Simulation summary

* Ag₂NiSn (P4/nmm): PET-OMat-S (machine-learned potential) volume 17 Å³ per atom
* PbCdTe₂ (11-20) (R-3m), 4.4 Å thick: DFT-PBEsol electron affinity 3.8 eV
* In3Sn (I4/mmm): revPBE volume 29 Å³ per atom
* zinc blende ZnSe (110) (F-43m), 10.0 Å thick: PET-OMat-S+D3(BJ) (machine-learned potential) surface energy 0.6 J/m²; vs observed: surface energy 0.6 J/m² ((110) face, fracture energy, fracture experiments)
* PtSi₄ (P4/nbm): DFT-PBEsol (remark: doubtful) density of states within about 0.2 eV of the Fermi level 0.294 states/eV per atom
* YAgTe2 (P-421m), (100) surface, 6.9 Å film: DFT-PBE (remark: doubtful: it includes the strain energy of another functional's geometry) surface energy 0.3 J/m²
* CuPt-ordered InGaAs2 (R3m), Ge substituting for In, 1 in 7: DFT-PBE lattice constant a 4.213 Å, lattice constant c 20.72 Å, mean distance from the doped site to its 4 nearest neighbours 2.521 Å, change in volume per atom -0.585 %
* SnSi₂ (010) (Imm2), H-terminated 6.2 Å slab: DFT-PBEsol (remark: doubtful: it includes the strain energy of another functional's geometry) surface energy relative to the bulk and H2 molecules 0.320 J/m²
* Pb₄SnTe₅ (C2/m): DFT-PBEsol theoretical widest gap near the Fermi level 0.475 eV, theoretical gap between filled and empty levels 0.475 eV; vs observed: Pb0.8Sn0.2Te (alloy, Fm-3m): band gap 0.21 eV (300 K, p-type, electrolyte contact, near-surface region, capacitance-voltage extrapolation)
* ordered Ga₀.₂Al₀.₈P (I-4): PET-OMat-S (machine-learned potential) volume 21 Å³ per atom
* TiNb2MoN4 (P-3m1), C substituting for N (next to 3 Mo and 3 Nb), 25% C: DFT-PBEsol lattice constant a 2.925 Å, lattice constant c 11.16 Å, mean distance from the doped site to its 6 nearest neighbours 2.202 Å, change in volume per atom 1.463 %
* full-Heusler VMn₂Al (110), 6.1 Å thick: DFT-PBEsol (remark: doubtful) surface energy 2.8 J/m²
* wurtzite-derived ZnSiN₂ (100), 7.9 Å thick: DFT-PBE ionization energy 5.5 eV
* Pb₂SnSe₃ (11-20) (P-3m1), 8.5 Å thick: DFT-PBEsol ionization energy 4.5 eV
* ordered Cd₀.₂₅Zn₀.₇₅O (Pm), Mg on the Zn site (site 1 of 3), site fraction 1/12: HSE06@PBE theoretical widest gap near the Fermi level 2.068 eV, theoretical gap between filled and empty levels 2.068 eV; vs observed: Cd0.25Zn0.75O (alloy, P63mc): band gap 2.46 eV (film, near-band-edge luminescence)
* beta-Si₃N₄ (0001) (P6₃/m), 7.3 Å thick: HSE06@PBE electron affinity 3.4 eV; vs observed: Si3N4 (amorphous): electron affinity 2 eV
* LiPS3 (C2/m), (110) surface, 5.6 Å film: PBE0@PBE electron affinity 3.5 eV
* TaS₂, Bi on the Ta site in a sheet, site fraction 1/12: DFT-r2SCAN density of states within about 0.4 eV of the Fermi level 0.403 states/eV per atom
* ordered Ge₀.₅Si₀.₅O₂ (100) (P-42₁m), 8.7 Å thick: PBE+D3(BJ) electron affinity 5.5 eV
* CSi₅ (C2/m): DFT (LDA) (remark: doubtful: it includes the strain energy of another functional's geometry) formation energy 0.4 eV per atom
* ScNbInC (10-10) (P6₃mc), 5.6 Å thick: DFT-PBE surface energy 1.9 J/m²
* ordered Ga₀.₅Al₀.₅Sb (R3m), neutral Ga vacancy, 28-atom cell, μ_i = μ_i(pure element): MACE-MPA-0 (machine-learned potential) formation energy 1.6 eV
* IrGe (Pnma), (010) surface, 7.1 Å film: DFT (LDA) work function 5.0 eV
* ordered In₀.₅Al₀.₅S, 2D sheet: DFT-HSE06 (remark: doubtful) electron affinity 4.6 eV
* ordered Zr₁.₅Ti₀.₅N (Amm2), neutral Zr vacancy (site 1 of 2), 24-atom cell, μ_i = μ_i(pure element): DFT-r2SCAN (remark: doubtful: it includes the strain energy of another functional's geometry) formation energy 3.5 eV
* Co₂NiSi₆ (P-3m1), neutral Si antisite on the Co site, 36-atom cell, μ_i = μ_i(pure element): PW91 (remark: doubtful: it includes the strain energy of another functional's geometry) formation energy 3.3 eV
* Ni₂Cu₅ (100) (C2/m), 8.2 Å thick: r²SCAN+rVV10 (remark: doubtful: it includes the strain energy of another functional's geometry) surface energy 2.3 J/m²
* V₄Fe₄BiAs₃ (P-43m): SevenNet-l3i5 (machine-learned potential) bulk modulus 150 GPa
* ordered CoGe₀.₅Si₀.₅ (001) (P2₁), 17.9 Å thick: LAK (remark: doubtful: it includes the strain energy of another functional's geometry) surface energy 1.7 J/m²
* Rb₂Pd₃Te₄ (Fddd): MACE-MPA-0 (machine-learned potential) volume 32 Å³ per atom
* NaSi₂N₃ (110) (Cmc2₁), 14.3 Å thick: revTPSS electron affinity 1.1 eV
* IrCoSi₄ (11-20) (R-3m), 5.8 Å thick: DFT-PBE density of states within about 0.2 eV of the Fermi level 0.526 states/eV per atom